CuCo$_2$Zr$_3$ (P4/mmm) (-0.5% biaxial strain in the (001) plane) was studied in DFT-r2SCAN, where its lattice constant a equals 3.184 Å, its lattice constant c equals 9.597 Å, its density equals 7.769 g/cm³, its mean distance to the nearest neighbour equals 2.748 Å, its shortest distance from Co to its first shell of neighbours equals 2.730 Å and its longest distance from Co to its first shell of neighbours equals 3.253 Å.

Within rSCAN, LiICl$_2$ (P6$_3$/mmc) (at 2 GPa) is found to have a mean electron mass of 0.51 electron masses.

Within optB88-vdW, Hg$_2$Pb$_2$SeTe$_3$ (R$\bar{3}$m) is found to have a density of states within about 0.2 eV of the Fermi level of 0.210 states/eV per atom.

C$_4$H$_6$ (C2/m) was studied in HSE06+BSE, where its binding energy of the lowest direct exciton equals 2.237 eV, its energy of the lowest bright exciton equals 4.287 eV and its refractive index at 589 nm with excitons equals 1.742.

PdP2F12 (P-1) (on the lattice of PdAs2F12) was studied in r²SCAN+rVV10, where its calculated smallest direct gap equals 0.954 eV.

Within rSCAN, cubic titanium(IV) sulfide is found to have a reflectance at 589 nm of 43.84 %, a refractive index at 589 nm of 2.447, an extinction coefficient at 589 nm of 2.355, a refractive index at 193 nm of 0.977 and an extinction coefficient at 193 nm of 1.794. Measurements on TiS2 (P-3m1) find a refractive index of 3.79 (at 589 nm, only one index listed).

VLaGeN (P4/nmm) was studied in vdW-DF3-opt2, where its density of states within about 0.2 eV of the Fermi level equals 0.447 states/eV per atom.

Within DFT-PBEsol, L21 AlCo$_2$Nb is found to have a density of states within about 0.2 eV of the Fermi level of 0.391 states/eV per atom, a mean Fermi velocity of 2.923 10⁵ m/s, a spin polarisation near the Fermi level of 40.05 % and a largest spin moment on one atom of 1.030 μB. Experimentally, it has an ordered moment of 0.67 μB (for Co).

Within DFT-r2SCAN, Cu$_3$SrBaO$_5$ (C2/m) (C2/m order with 100% unlike pairs) is found to have an energy of formation of -1.65 eV per atom.

Within DFT-PBEsol, neptunium tetrachloride (I4$_1$/amd) is found to have a net moment of 0.60 μB per atom.

Within rVV10, NbTaI$_6$Br$_2$ (C2) (+0.75% uniaxial strain along [010]) is found to have a calculated band gap of 0.35 eV.

WVSTe3 (P3m1) was studied in DFT (LDA) (remark: doubtful: the smearing may have much effect on the result), where its spin polarisation near the Fermi level equals -4.82 % and its largest spin moment on one atom equals 0.360 μB.